Se1 Sn2 Ta1 Te7 V1 [Pm, #6], at p = 2 GPa by vdW-DF2 → density of states within about 0.4 eV of the Fermi level 0.665 states/eV per atom
Ru2Co11NiZn2 [I4/mmm], -2% biaxial strain in the (001) plane by PBEsol → density of states within about 0.4 eV of the Fermi level 1.533 states/eV per atom, spin polarisation near the Fermi level -25.40 %, largest spin moment on one atom 1.341 μB, energy relative to the unstrained cell 7.730 meV/atom, mean in-plane stress, positive in tension -5.806 GPa
Al8 Cu3 Ni1 Ru4 [Amm2, #38], biaxially strained by +0.5% in the (010) plane by r2SCAN → density of states within about 0.4 eV of the Fermi level 0.319 states/eV per atom, energy relative to the unstrained cell 0.567 meV/atom, mean in-plane stress, positive in tension 1.523 GPa
SrNiPdAlSi [Pma2], on the lattice of SrNiPdGaSi by r2SCAN → density of states within about 0.4 eV of the Fermi level 0.590 states/eV per atom
C3 Nb1 Ta3 W2 [P3m1, #156], P3m1 ordering, 25% unlike pairs by mBEEF → density of states within about 0.4 eV of the Fermi level 0.340 states/eV per atom
Hf3 N7 Ta4 [C2/m, #12] by LDA → density of states within about 0.4 eV of the Fermi level 0.267 states/eV per atom
Ag3 Cu1 Ge8 Hf4 [I-42m, #121] by r2SCAN → density of states within about 0.4 eV of the Fermi level 0.357 states/eV per atom
Hf1 N3 Zr2 [P21/m, #11] by rev-vdW-DF2 → density of states within about 0.4 eV of the Fermi level 0.309 states/eV per atom
Al8 Ir3 Pt2 Rh3 [Fmm2, #42], Fmm2 ordering, 43% unlike pairs by rev-vdW-DF2 → density of states within about 0.4 eV of the Fermi level 0.278 states/eV per atom
Nb1 Se8 Ta2 W1 [Pmm2, #25], biaxially strained by +1.5% in the (010) plane by rev-vdW-DF2 → density of states within about 0.4 eV of the Fermi level 0.610 states/eV per atom, energy relative to the unstrained cell 5.614 meV/atom, mean in-plane stress, positive in tension 2.811 GPa
TaW3Si8 [C2/m], +1.2% shear strain between [001] and [010] by PBEsol → density of states within about 0.4 eV of the Fermi level 0.214 states/eV per atom, energy relative to the unstrained cell 1.151 meV/atom, shear stress 2.232 GPa
S2 Se6 Sn3 W1 [P3m1, #156] by rev-vdW-DF2 → density of states within about 0.4 eV of the Fermi level 0.387 states/eV per atom
Se8 Ta1 W3 [Imm2, #44], +1.5% [100] uniaxial strain by GFN1-xTB (tight binding) → density of states within about 0.4 eV of the Fermi level 0.347 states/eV per atom, energy relative to the unstrained cell 2.130 meV/atom, uniaxial stress, positive in tension 2.380 GPa
S1 Sc5 Se4 Si1 [C2/m, #12] by PBEsol → density of states within about 0.4 eV of the Fermi level 0.234 states/eV per atom
Al1 Sn3 Y12 [P4/mmm, #123] by PBEsol → density of states within about 0.4 eV of the Fermi level 1.196 states/eV per atom
FeIr3 [Pm-3m], +1.6% uniaxial strain along [001] by BEEF-vdW → density of states within about 0.4 eV of the Fermi level 1.123 states/eV per atom, largest spin moment on one atom 2.725 μB, energy relative to the unstrained cell 3.220 meV/atom, uniaxial stress, positive in tension 4.550 GPa
niobium(IV) carbide (NbC) [Immm, #71] by r2SCAN → density of states within about 0.4 eV of the Fermi level 0.355 states/eV per atom, shear modulus (Hill average) 205.7 GPa, Young's modulus (Hill average) 506.0 GPa, Poisson's ratio (Hill average) 0.230, longitudinal speed of sound in a polycrystal 8.703 km/s, transverse speed of sound in a polycrystal 5.155 km/s; vs expt.: NbC (B1, Fm-3m): shear modulus 188 GPa (300 K); NbC (Fm-3m): Young's modulus 580 GPa, Poisson's ratio 0.22 (experiment of Brown et al. 1966)
Ni2Pd2Au3In2 [P1], P1 order by HSE06 → density of states within about 0.4 eV of the Fermi level 0.301 states/eV per atom
Co1 Ni4 Si10 [C2/m, #12], -2% [001] uniaxial strain by LDA → density of states within about 0.4 eV of the Fermi level 0.231 states/eV per atom
Magnéli phase V9O17 by LDA (remark: doubtful: the cells may differ in a second way, such as a distortion that only some of them made, so their differences needn't come from the stated change) → density of states within about 0.4 eV of the Fermi level 0.593 states/eV per atom, largest spin moment on one atom 1.311 μB
Mo2 Nb1 O8 V1 [P2/m, #10], +1% (100) biaxial strain, out-of-plane dimension fixed by PBEsol → density of states within about 0.4 eV of the Fermi level 0.588 states/eV per atom, energy relative to the unstrained cell 3.298 meV/atom, mean in-plane stress, positive in tension 5.345 GPa
Cu3 Hf1 Ta2 Zn6 [Cmm2, #35] by HSE06 → density of states within about 0.4 eV of the Fermi level 0.371 states/eV per atom
Sr7In3O2 [Cmmm], +2% uniaxial strain along [100] by r2SCAN → density of states within about 0.4 eV of the Fermi level 0.423 states/eV per atom, energy relative to the unstrained cell 1.739 meV/atom, uniaxial stress, positive in tension 1.005 GPa
ScCu2O4 [I41/a] by PBEsol → density of states within about 0.4 eV of the Fermi level 0.444 states/eV per atom, spin polarisation near the Fermi level 19.74 %, largest spin moment on one atom 0.198 μB